{"compound": "fluorite TiO₂", "space_group": "Fm3̄m, cubic", "experiment": "TiO2 (anatase, I41/amd): hole mass 0.8 m_e; TiO2 (phase not stated): Young's modulus 290 GPa (ceramic); TiO2 (rutile, P42/mnm): shear modulus 112.4 GPa (ultrasonic)", "method": "DFT-PBEsol", "hole mass (harmonic mean over directions) [m_e]": 0.565, "shear modulus (Hill average) [GPa]": 90.23, "Young's modulus (Hill average) [GPa]": 243.8, "elastic constant C11 [GPa]": 635.9, "elastic constant C12 [GPa]": 90.52}
{"compound": "Sc₂BiFeO₆", "space_group": "Cm, monoclinic", "method": "DFT-PBEsol", "net moment [μB per atom]": 0.50}
{"compound": "Ba₂ZrTiO₆", "space_group": "Amm2, orthorhombic", "experiment": "Ba2ZrTiO6 (alloy, Pm-3m): band gap 3.3 eV (diffuse reflectance)", "method": "DFT-PBE", "calculated band gap [eV]": 2.75}
{"compound": "WTi₃", "space_group": "P2/m, monoclinic", "method": "DFT-PBEsol", "volume [Å³ per atom]": 16.1}
{"compound": "Sn2SSe", "space_group": "Pmm2", "method": "DFT-PBEsol", "volume [Å³ per atom]": 25.2}
{"compound": "ZrTa₂IrCo₈", "space_group": "Cm, monoclinic", "method": "DFT-r2SCAN", "density of states within about 0.4 eV of the Fermi level [states/eV per atom]": 1.042}
{"compound": "AgMnRhO₄", "space_group": "Imma, orthorhombic", "method": "PBE+U", "energy of formation [eV per atom]": -1.29}
{"compound": "spinel MgAl₂S₄", "experiment": "MgAl2S4 (Pnma): band gap 4.33 eV (single crystal, 13 K, optical absorption)", "method": "DFT-PBEsol", "calculated smallest direct gap [eV]": 2.463}
{"compound": "TiSSe", "system": "sheet", "method": "DFT (LDA)", "mean distance to the nearest neighbour [Å]": 2.415, "height between the outermost atoms [Å]": 3.135, "lattice constant a [Å]": 3.364, "lattice constant b [Å]": 17.54, "mean distance from the Ti site to its 6 nearest neighbours [Å]": 2.448}
{"compound": "MnZnO₂", "space_group": "Pmc2₁, orthorhombic", "method": "DFT-PBE", "net moment [μB per atom]": 1.25}
{"compound": "LiOH", "space_group": "P4/nmm, tetragonal", "system": "[100] axis strained uniaxially by +0.75%", "method": "PBE+D3", "energy relative to the unstrained cell [meV/atom]": 0.093, "uniaxial stress, positive in tension [GPa]": 0.466}
{"compound": "Cd₂P₂O₇", "space_group": "C2/m, monoclinic", "method": "DFT-PBE", "energy of formation [eV per atom]": -1.89}
{"compound": "Hf₂GeSiO₈", "space_group": "I4̄, tetragonal", "system": "biaxial ε_∥ = -3%, (110) plane", "method": "MACE-MPA-0 (machine-learned potential)", "volume [Å³ per atom]": 9.9}
{"compound": "CoZnOTe", "space_group": "P3m1, trigonal", "method": "PBE+U", "density of states within about 0.2 eV of the Fermi level [states/eV per atom]": 0.485, "mean Fermi velocity [10⁵ m/s]": 3.545, "spin polarisation near the Fermi level [%]": -65.95, "largest spin moment on one atom [μB]": 2.455}
{"compound": "PdPtNi2O4", "space_group": "C2/m", "system": "-1.2% biaxial strain in the (100) plane", "method": "MACE-MPA-0 (machine-learned potential)", "energy relative to the unstrained cell [meV/atom]": 2.200, "mean in-plane stress, positive in tension [GPa]": -2.735}
{"compound": "In4NPAs2", "space_group": "P1", "system": "P1 order with 58% unlike pairs", "method": "DFT-r2SCAN", "energy relative to the Cm order with 46% unlike pairs [meV/atom]": -9.774}
{"compound": "Zr₂Ir", "space_group": "I4/mcm, tetragonal", "experiment": "band gap 0 eV (a metal, no gap)", "method": "WC", "calculated band gap [eV]": 0.00}
{"compound": "MgCu₂GeTe₄", "space_group": "I4̄, tetragonal", "method": "DFT-PBE", "density [g/cm³]": 5.199, "mean distance to the nearest neighbour [Å]": 2.629, "lattice constant a [Å]": 6.163, "lattice constant c [Å]": 12.35, "mean distance from the Ge site to its 4 nearest neighbours [Å]": 2.690}
{"compound": "CdTiH₃F₃", "space_group": "Pmmm, orthorhombic", "method": "SevenNet-l3i5 (machine-learned potential)", "remark": "doubtful: it relaxed to a cell whose proportions differ from the given one's by over 8%", "volume [Å³ per atom]": 18.4}
{"compound": "In₂GaAlN₄", "space_group": "Aem2, orthorhombic", "method": "SevenNet-0 (machine-learned potential)", "volume [Å³ per atom]": 13.5}
{"compound": "Sr₂ZrRuO₆", "space_group": "I4/m, tetragonal", "system": "biaxial ε_∥ = +4.5%, (001) plane", "method": "TPSS", "density of states within about 0.2 eV of the Fermi level [states/eV per atom]": 0.254, "spin polarisation near the Fermi level [%]": -99.49, "largest spin moment on one atom [μB]": 1.417}
{"compound": "Mg₂ZnO₃", "space_group": "P3̄m1, trigonal", "system": "[0001] axis strained uniaxially by -1.2%", "method": "DFT-PBE", "static permittivity": 14.9}
{"compound": "AgIn₄", "space_group": "I4/mmm, tetragonal", "method": "DFT-PBE", "bulk modulus [GPa]": 39}
{"compound": "SnPbSeTe", "space_group": "R3m, rhombohedral", "method": "DFT-HSE06", "calculated band gap [eV]": 0.61}
{"compound": "Hf₃Zr₅N₈", "space_group": "P6̄m2, hexagonal", "system": "P6̄m2-ordered, unlike-pair fraction 38%", "method": "MACE-MPA-0 (machine-learned potential)", "bulk modulus [GPa]": 244}
{"compound": "Ga₂PSb", "space_group": "P3m1, trigonal", "method": "MACE-MPA-0 (machine-learned potential)", "lowest optical phonon at the zone centre (negative if imaginary) [cm⁻¹]": 62.25}
{"compound": "Pt₃SeS₅", "system": "2D form, both in-plane lattice constants changed by +1.5%", "method": "DFT-PBE", "remark": "doubtful", "electron affinity [eV]": 4.73}
{"compound": "A15 Nb₃Ga", "space_group": "Pm3̄n, cubic", "method": "DFT (LDA)", "density of states within about 0.2 eV of the Fermi level [states/eV per atom]": 1.565}
{"compound": "wurtzite InSb", "system": "biaxial ε_∥ = +1.6%, (0001) plane", "experiment": "unstrained InSb (sphalerite, F-43m): band gap 0.18 eV (at Γ)", "method": "PBE+D3(BJ)", "calculated band gap [eV]": 0.00}
{"compound": "CoPtAl₂", "space_group": "Fm3̄m, cubic", "method": "optB88-vdW", "density of states within about 0.2 eV of the Fermi level [states/eV per atom]": 0.368, "mean Fermi velocity [10⁵ m/s]": 5.564, "spin polarisation near the Fermi level [%]": -5.84, "shear modulus (Hill average) [GPa]": 70.34, "Young's modulus (Hill average) [GPa]": 186.2, "elastic constant C11 [GPa]": 234.1}
{"compound": "gamma-GaSe", "system": "biaxial ε_∥ = +3%, (0001) plane", "experiment": "unstrained GaSe (P63/mmc): volume 24.13 Å³/atom (diffraction)", "method": "PET-MAD-S 1.6+D3(BJ) (machine-learned potential)", "volume [Å³ per atom]": 25.3}
{"compound": "Ga₃AlN₄", "space_group": "Pm, monoclinic", "system": "biaxial ε_∥ = -0.75%, (001) plane", "method": "DFT-PBEsol", "energy relative to the unstrained cell [meV/atom]": 1.601, "mean in-plane stress, positive in tension [GPa]": -2.972}